Simulation summary

Ge9Si [R3m]
functional: GFN1-xTB (tight binding)
mean atomic volume: 24.1 Å3/atom

AlB5As6 [Amm2], at a pressure of 1 GPa
functional: GFN1-xTB (tight binding)
average DOS within approximately ±0.4 eV of the Fermi level: 0.108 states/eV per atom

SrCaTi2O6 [I-42m], under biaxial strain of -2.4% in the (001) plane
functional: r²SCAN+D3(BJ)-ATM
harmonic mean of the directional hole effective masses: 1.032 m_0
strain energy per atom: 14.29 meV atom⁻¹
average in-plane stress (tensile positive): -8.572 GPa

Ni2InBi [Immm]
functional: PBEsol
remark: doubtful; without LO-TO splitting
top zone-centre optical mode: 139 1/cm

WSeTe, 2D form, uniaxial Δa/a0 = +1%, with a the shortest lattice vector
functional: PBE
conduction band minimum below the vacuum level: 3.41 eV

body-centered cubic nickel
functional: LDA
average DOS within approximately ±0.2 eV of the Fermi level: 1.830 states/eV per atom
mean magnitude of the group velocity on the Fermi surface: 2.917 10⁵ m/s
largest local magnetic moment (spin contribution): 0.000 μ_B
ΔE vs. FCC: 103.9 meV atom⁻¹
spin polarization near EF: -66.91 %
experimental value: Ni (Fm-3m): ordered moment = 0.62 μB (for Ni, neutron scattering)

HfSSe [Pm], under biaxial strain of -1.5% in the (001) plane
functional: GLLB-SC
calculated Eg (direct): 0.710 eV

HfTi2Nb3N6 [C2/m], under uniaxial strain of +2% in the [001] direction
functional: PBEsol
largest Nb–ligand distance in the first coordination shell: 2.256 Å
mean transverse strain ε_trans: -0.588 %

Nb2MoVO8 [Pm]
functional: revTPSS
average DOS within approximately ±0.4 eV of the Fermi level: 0.477 states/eV per atom
spin polarization near EF: 20.96 %
largest local magnetic moment (spin contribution): 1.467 μ_B

In2GaAl3N6 [Cm], under biaxial strain of -1.2% in the (001) plane
functional: PBE
strain energy per atom: 3.505 meV atom⁻¹
average in-plane stress (tensile positive): -3.700 GPa

La6ZnSnC2 [P4/mmm]
functional: PBEsol
mean atomic volume: 27.0 Å3/atom

Sr2ZrTiO6 [I4/m]
functional: optB86b-vdW
remark: doubtful: it includes the strain energy of another functional's geometry
ΔEf: -3.48 eV/atom

CaZnBiF [P-6m2], at a pressure of 6 GPa
functional: r2SCAN
mean atomic volume: 27.2 Å3/atom

Ba3Co2Ge4O14 [C2]
functional: PBE+U
net spin moment: 0.00 μB per atom

HfSiO4 [F-43m], -1% biaxial strain in the (001) plane
functional: PBE
ρ: 3.223 g/cm^3
average nearest-neighbor distance: 1.681 Å
shortest Hf–neighbor distance in the first coordination shell: 1.934 Å
largest Hf–ligand distance in the first coordination shell: 1.934 Å
out-of-plane strain normal to (001): 1.528 %
experimental value: unstrained HfSiO4 (hafnon, zircon type, I41/amd): density = 6.976 g/cm³ (from X-ray cell)

Ti6CN5 [C2/m]
functional: PET-OMat-S (machine-learned potential)
mean atomic volume: 9.7 Å3/atom